DFT results

[revTPSS] orthorhombic VBiN₂F₂ (Cmmm), shear strain of +2.25% between the [001] and [100] directions: magnetic moment = 0.20 μB per atom
[GFN1-xTB (tight binding)] B4N3P (P3m1): volume = 7.3 A^3/atom
[PBE+U] Cu2Cr3O7 (P21/m): heat of formation = -1.65 eV atom⁻¹
[GGA-PBE] cubic InTlMg₂ (F4̄3m): heat of formation = 0.04 eV atom⁻¹
[PET-OMat-S (machine-learned potential)] Ga2AlP2As (P3m1): shear modulus (VRH average) = 45.00 GPa, polycrystalline Young's modulus (Hill) = 111.7 GPa, elastic tensor component C11 = 138.8 GPa, elastic tensor component C12 = 42.47 GPa, elastic tensor component C13 = 33.27 GPa, elastic tensor component C33 = 149.9 GPa
[RPBE] cubic vanadium nitride (Fm3̄m), lattice fixed to that of NbN: magnetic moment = 0.70 μB per atom
[GGA-PBE] rhombohedral AuAsO₂ (R3̄m): electron band mass = 0.42 m₀
[WC] awaruite (Ni₃Fe) (remark: doubtful): average Fermi velocity = 3.195 10⁵ m/s
[MACE-MPA-0 (machine-learned potential)] TiMoCo6 (P-6m2): volume = 11.6 A^3/atom
[r²SCAN] monoclinic Sn₃Co₃Si (Cm): average Co-site bond length (first coordination sphere) = 2.580 Å
[r²SCAN] monoclinic Zn₃MgSe₂Te₂ (Pm): theoretical lowest direct band-gap energy E_dir = 1.607 eV
[GGA-PBE] α-zirconium (P6₃/mmc): volume = 23.4 A^3/atom [observed: volume 23.28 Å³/atom (diffraction)]
[LDA] trigonal Ge₂S₃Se (P3m1) (remark: doubtful: it includes the strain energy of another functional's geometry): heat of formation = -0.28 eV atom⁻¹
[GGA-PBEsol] monoclinic Sn₄S₅Te₃ (Cm): volume = 26.1 A^3/atom
[LDA] alpha-iron phosphate (remark: not the ground state; doubtful: it includes the strain energy of another functional's geometry): heat of formation = -2.02 eV atom⁻¹ [observed: formation enthalpy -1267 kJ/mol (α, 298 K)]
[GGA-PBE] trigonal Al₂GaF₉ (P3̄m1): volume = 12.7 A^3/atom
[PET-OMat-S (machine-learned potential)] tetragonal InBP₂ (P4̄m2): volume = 18.0 A^3/atom
[PBEsol+D3(BJ)] orthorhombic InSbO₂Te₂ (Cmmm): DOS within ~0.2 eV of E_F = 0.306 states/eV per atom
[HSE06@PBE] molybdenum diselenide, nanosheet, uniaxial strain of +2.4% in the sheet plane, transverse to the shortest primitive vector: electron affinity = 3.65 eV
[GGA-PBEsol] L21 InAu₂Tm: elastic tensor component C12 = 83.01 GPa, elastic tensor component C44 = 31.58 GPa, maximum local spin moment = 1.371 μB, VRH Poisson's ratio = 0.388, longitudinal wave speed c_L in a polycrystal = 2.967 km s⁻¹, isotropic aggregate V_S = 1.271 km s⁻¹
[GGA-PBE] monoclinic Sn₇Si₅ (C2) (remark: doubtful: it includes the strain energy of another functional's geometry): heat of formation = 0.15 eV atom⁻¹
[mBJ] monoclinic ZnCd₂Te₃ (Cm), uniaxially strained by -0.5% along [001]: theoretical lowest direct band-gap energy E_dir = 1.741 eV
[GGA-PBEsol] rhombohedral Sn₂SeTe (R3̄m), at 1.5 GPa (remark: without LO-TO splitting): highest-frequency Γ mode without LO–TO splitting = 132 cm-1
[GGA-PBEsol] spinel Ni₃O₄: incompressibility = 226 GPa
[r²SCAN] rhombohedral Nb₅CN₄ (R3̄m), at 20 GPa: relative volume change = -5.527 %
[GGA-PBEsol] CdZn2O3 (I-4m2) (remark: doubtful: the gap is so narrow that the bands may be crossed or inverted): theoretical lowest direct band-gap energy E_dir = 0.061 eV
[MACE-MPA-0 (machine-learned potential)] monoclinic SnSi₅C₂ (Cm): volume = 16.4 A^3/atom
[MACE-MPA-0 (machine-learned potential)] NaLaHf2O6 (P4/mmm) (remark: without LO-TO splitting): highest-frequency Γ mode without LO–TO splitting = 789 cm-1
[PET-MAD-S 1.6 (machine-learned potential)] tetragonal K₂BrI (P4/mmm): shear modulus (VRH average) = 13.33 GPa, polycrystalline Young's modulus (Hill) = 32.71 GPa, elastic tensor component C11 = 49.41 GPa, elastic tensor component C12 = 1.21 GPa, elastic tensor component C13 = 7.11 GPa, elastic tensor component C33 = 50.17 GPa
[MACE-MPA-0 (machine-learned potential)] IrCoNi2Si4 (Pm), -1.5% biaxial strain in the (001) plane: volume = 12.5 A^3/atom
[MACE-MPA-0 (machine-learned potential)] rhombohedral HgCa₂B₂O₆ (R3̄m): lowest zone-center optical phonon frequency (negative if imaginary) = -181.6 cm-1
[SevenNet-l3i5 (machine-learned potential)] orthorhombic Mo₂Hf₃N₅ (Immm) (remark: without LO-TO splitting): highest-frequency Γ mode without LO–TO splitting = 570 cm-1